First-principles data

In experiments on undoped Se (grey (trigonal), P3121), the band gap is 1.8 eV. PBE0@PBE gives S substituting for Se in trigonal Se (space group P3121) (1 in 27) a calculated maximum gap around the Fermi energy of 2.348 eV and a calculated electronic gap between occupied and empty levels of 2.348 eV.

r2SCAN predicts that cadmium on the scandium site (Cd_Sc) (site 1 of 2) in GaSc3O6 (space group R-3) (1/12 substitution) has a length of lattice vector a of 5.271 angstrom, a lattice parameter c of 14.77 angstrom, a ⟨d⟩ from the doped site to its 6 NNs of 2.219 angstrom and a relative change in volume per atom of 1.810 %.

Measurements on Si (Fd-3m) find a volume of 20.02 Å³/atom (300 K, diffraction). PBEsol gives diamond cubic silicon (space group Fd-3m) a mean atomic volume of 20.1 Å³/atom.

r2SCAN predicts that LaYTa2O8 (space group P1) has a harmonic mean of the directional hole effective masses of 2.071 mₑ.

r2SCAN predicts that the (10-10) face of Zr2CN (space group R-3m) (film 4.7 angstroms in thickness) has a mean density of states in a window of roughly ±0.2 eV centred on E_F of 0.516 states/eV per atom.

r2SCAN gives Pb4Te3Se (space group Pmmm) a mass per unit volume of 7.979 g/cm^3, a mean nearest-neighbour (NN) spacing of 3.192 angstrom, a length of lattice vector a of 4.557 angstrom, a lattice constant b of 6.461 angstrom, a lattice parameter c of 9.122 angstrom and a Te–neighbour distance averaged over the 6 closest atoms of 3.246 angstrom.

Measurements on bulk TlI (Cmcm) find a band gap of 2.79 eV. HSE06@PBE gives a nanosheet of yellow thallium iodide (2-layer) a calculated band gap of 2.90 eV.

In the lab, MgZn2O3 (alloy, P63mc) shows a band gap of 3.99 eV (film, optical transmission). PBEsol gives indium on the zinc site (In_Zn) (site 1 of 4) in MgZn2O3 (space group Cm) (doped with 25% indium) a calculated maximum gap around the Fermi energy of 0.682 eV and a calculated electronic gap between occupied and empty levels of 0.000 eV.